Calculated properties

When Bi2Te3 (R-3m, rhombohedral) (biaxial ε_∥ = +2%, (0001) plane) is calculated with HSE06@PBE, the calculated band-gap energy is 0.42 eV. When unstrained Bi2Te3 (rhombohedral tetradymite, R-3m) is measured, the band gap is 0.15 eV (spectroscopy). We ran HSE06@PBE on a 2D slab of GeSb2SeTe3 (biaxial in-plane strain ε = +1%) and found that its calculated band-gap energy is 1.02 eV. We ran DFT-LDA on rutile MoO2 (at 5 GPa, from an initial Pnnm structure) and found that its calculated band-gap energy is 0.00 eV. We ran HSE06 hybrid DFT on a 2D slab of NiBr2 and found that its calculated band-gap energy is 3.32 eV. We ran DFT (PBE) on HfTiO4 (Pmma) (Pmma order with 100% unlike pairs) and found that its calculated band-gap energy is 2.68 eV. Measurements on HfTiO4 (orthorhombic, Pbcn) find an optical gap of 3.42 eV (film, as deposited, indirect allowed transition, XPS Hf:Ti 0.48:0.52, optical absorption). We ran HSE06 hybrid DFT on BaSrF4 (P4/mmm, tetragonal) (biaxial ε_∥ = +2%, (100) plane) and found that its calculated band-gap energy is 8.30 eV. When Ba2ZrTiO6 (P4mm) (on the lattice of Pb2ZrTiO6) is calculated with DFT (PBE), the calculated band-gap energy is 1.99 eV. In the lab, unstrained Ba2ZrTiO6 (alloy, Pm-3m) shows a band gap of 3.3 eV (diffuse reflectance). When Pd4GeTi (P-6m2) (at 9 GPa) is calculated with DFT (PBE), the calculated band-gap energy is 0.00 eV. When Sn3PtSe8 (P-3m1) is calculated with rVV10, the calculated band-gap energy is 0.00 eV. When Al2SeS (P-3m1, trigonal) (in the Ga2SeS lattice) is calculated with GW (G0W0 from PBE), the calculated band-gap energy is 1.93 eV. We ran r2SCAN meta-GGA on CsSnF3 (Pm-3m) and found that its calculated band-gap energy is 1.66 eV. We ran LAK on BaCaHf2O6 (Pm, monoclinic) and found that its calculated band-gap energy is 4.30 eV.